Ge1 O6 Si2 (C2), ε_biax = +3% in the (001) plane by PBE → calculated band gap 4.46 eV
silicon dioxide (SiO2) (P6_222), ε_biax = +1.5% in the (10-10) plane by GW (G0W0 from PBE) → calculated band gap 8.55 eV; vs experiment: unstrained SiO2 (quartz, P3121): band gap = 9.0 eV (approximate)
Ru1 Si2 (Fm-3m) by PBEsol → calculated band gap 0.00 eV
lithium fluoride (LiF), ε_biax = +1% in the (001) plane by HSE06@PBE → calculated band gap 10.91 eV; vs experiment: unstrained LiF (rock salt, Fm-3m): band gap = 13.7 eV (mostly low-temperature values)
cubic strontium titanium oxide (Pm-3m) by GW (G0W0 from PBE) → calculated band gap 3.20 eV; vs experiment: band gap = 3.1 eV (cubic perovskite)
Nb6 P7 Ta1 (R-3m) by PBE → calculated band gap 0.00 eV
W2MoS6 (P3m1) by HSE06@PBE → calculated band gap 1.43 eV
BeGeP2 (I-42d), +1.5% uniaxial strain along [001] by HSE06@PBE → calculated band gap 1.48 eV
N2 O1 Si1 Zr1 (Cc), in the GeSiN2O lattice by r2SCAN → calculated band gap 3.61 eV
Ge2 O6 Sn1 (C2), C2 ordering, 33% unlike pairs by HSE06 → calculated band gap 4.33 eV
Na3TlF6 (Fm-3m) by HSE06 → calculated band gap 5.41 eV
elemental silver (Ag) by WC+SOC → calculated band gap 0.00 eV; vs experiment: band gap = 0 eV (a metal, no gap)
Hf2 O7 S1 Si2 (Cm), sheared by +3.6% between the [100] and [010] axes by HSE06@PBE → calculated band gap 4.93 eV
Na2 O6 Ti1 W1 (R3), -1.5% strain along [11-20], no Poisson relaxation by PBEsol → calculated band gap 2.09 eV
Cd1 Mg2 S4 Zn1 (Cm) by r2SCANh → calculated band gap 3.39 eV
tin(IV) sulfide (SnS2), nanosheet, in-plane strain: +1.5%, biaxial by HSE06@PBE → calculated band gap 2.46 eV